crystal, symmetry, system, theory, result, experiment
Zn3CdMg2O6, "C2, No. 5", -, GGA-PBE, mean distance from Cd to its 4 nearest neighbours 2.200 Å; mean distance from Mg to its 4 nearest neighbours 1.988 Å, -
α-NiS, P63/mmc, "(11-20) surface, 6.8 Å film", GGA-PBEsol, work function 5.00 eV, -
MgLi2Si, "P-43m, No. 215", -, GGA-PBEsol, calculated gap between filled and empty levels 0.190 eV, -
fluorite-type CoSi2(111) surface, -, t_film = 18.6 Å, PET-OMat-S (machine-learned potential), surface energy 1.27 J/m2, -
BiSbS3, P21/m, -, PBE+D3(BJ), mean spacing of the layers 9.105 Å, -
GaVC2, P63mc, "(10-10) surface, 14.3 Å film", GGA-PBE, electron affinity 3.66 eV, -
SnGeSi4, Cm, "(010) surface, 4.0 Å film, hydrogen-capped", HSE, electron affinity 2.65 eV, -
V2Mn2O7, "C2/m, No. 12", -, r²SCAN, largest spin moment on one atom 3.831 μB, "V2Mn2O7 (alpha, triclinic, P-1): ordered moment = 5.19 μB (single crystal, for Mn, 4 K, single-crystal neutron diffraction refinement)"